DFT results

| formula | symmetry | case | theory | remark | result | lab value |
|---|---|---|---|---|---|---|
| Nb (niobium metal) | - | (110)-oriented film, ~9 Å thick, outermost Nb replaced by Ti | GGA-PBEsol | - | work function 4.07 eV | - |
| Sn$_{2}$Si$_{3}$Ge$_{5}$ | I$\bar{4}$m2 | neutral Sn-site vacancy, supercell size: 30 atoms, reference: pure elements | GGA-PBE | - | formation energy 2.00 eV | - |
| PdTe2 | Pa-3 | - | MACE-MPA-0 (machine-learned potential) | - | volume 25.1 Å³ per atom | PdTe2 (P-3m1): volume = 23.90 Å³/atom (113 K, diffraction) |
| Si$_{7}$C$_{6}$Ge | Cm | substitutional Al on the Si site (site 2 of 7), 14.3% Al-doped | r²SCAN+rVV10 | doubtful | density of states within about 0.4 eV of the Fermi level 0.102 states/eV per atom | - |
| Ti$_{2}$Mo$_{2}$CN(100) | Imm2 | d$_{slab}$ = 4.2 Å | SevenNet-0 (machine-learned potential) | - | surface energy 1.89 J/m² | - |
| Bi2Sb2Se3Te3 | C2/m | - | GGA-PBEsol | doubtful: it includes the strain energy of another functional's geometry | energy of mixing from Sb4Se3Te3 and Bi4Se3Te3 in the C2/m structure -1.428 meV/atom | - |
| K$_{2}$Pb$_{2}$Si$_{2}$O$_{7}$ | P$\bar{3}$ | - | GGA-PBE | - | formation energy -2.09 eV per atom | - |
| CdCl$_{2}$ (cadmium(II) chloride) | R$\bar{3}$m | - | PBE+D3 | - | calculated band gap 3.43 eV | band gap = 6.4 eV (single crystal, near-normal-incidence reflectance) |
| NiCuAl$_{3}$ | P$\bar{3}$m1 | - | LDA | doubtful: it includes the strain energy of another functional's geometry | formation energy -0.44 eV per atom | - |
| O3-potassium chromium disulfide | - | substitutional Na on the K site, substitution level 1/7 | revTPSS | - | net spin moment of the cell 21 μB; largest spin moment on one atom 2.991 μB | - |
| NbW$_{4}$(0001) | R$\bar{3}$m | d$_{slab}$ = 13.9 Å | PW91 | - | density of states within about 0.2 eV of the Fermi level 0.754 states/eV per atom | - |
| cubic strontium difluoride(111) | Fm$\bar{3}$m | d$_{slab}$ = 16.9 Å | HSE06@PBE | - | calculated band gap 8.37 eV | - |
| Ba$_{2}$ZrTiO$_{6}$ | Fm$\bar{3}$m | substitutional Cl on the O site, substitution level 1/24 | vdW-DF2 | - | calculated widest gap near the Fermi level 2.304 eV; calculated gap between filled and empty levels 0.000 eV | undoped Ba2ZrTiO6 (alloy, Pm-3m): band gap = 3.3 eV (diffuse reflectance) |
| Ni$_{2}$GeSi(100) | Pmn2$_{1}$ | d$_{slab}$ = 10.2 Å | optB88-vdW | - | work function 4.65 eV | - |
| InCu$_{3}$O$_{2}$ | R$\bar{3}$m | neutral Cu-site vacancy, supercell size: 24 atoms, reference: pure elements | GGA-PBEsol | - | formation energy 0.13 eV | - |
| Co | Fm-3m | - | WC | - | density of states within about 0.4 eV of the Fermi level 1.135 states/eV per atom; spin polarisation near the Fermi level -60.09 %; largest spin moment on one atom 1.688 μB | Co (cubic close-packed (fcc), nanocrystalline, Fm-3m): ordered moment = 1.8 μB (film, 21.6 nm, for Co, 300 K, SQUID magnetometry) |
| fcc copper(111) | - | d$_{slab}$ = 12.3 Å | GGA-PBE | - | calculated band gap 0.00 eV | bulk Cu (Fm-3m): band gap = 0 eV (a metal, no gap) |
| ScInAl$_{2}$N$_{4}$ | P2/m | - | GGA-PBEsol | - | volume 10.1 Å³ per atom | - |
| TiVO$_{4}$(100) | Cmmm | d$_{slab}$ = 9.7 Å | PET-OMat-S (machine-learned potential) | - | surface energy 0.71 J/m² | - |
| anatase titania | - | - | MACE-MPA-0 (machine-learned potential) | - | volume 11.8 Å³ per atom | volume = 11.36 Å³/atom (diffraction) |
| YTaC$_{2}$ | R$\bar{3}$m | - | PET-OMAD-S (machine-learned potential) | - | lowest optical phonon at the zone centre (negative if imaginary) 145.5 cm⁻¹ | - |
| WSnO$_{4}$(100) | Cmmm | d$_{slab}$ = 10.2 Å | GGA-PBEsol | - | mean distance to the nearest neighbour 1.944 Å; distance between the film's outermost nuclei 9.707 Å; shortest distance between two atoms 1.752 Å | - |
| Ta$_{3}$Nb$_{3}$CN$_{5}$ | Pm | - | GGA-PBE | - | volume 11.7 Å³ per atom | - |
| Al$_{3}$B$_{2}$P$_{5}$(100) | Imm2 | d$_{slab}$ = 7.2 Å | PET-OMAD-S (machine-learned potential) | - | surface energy 1.04 J/m² | - |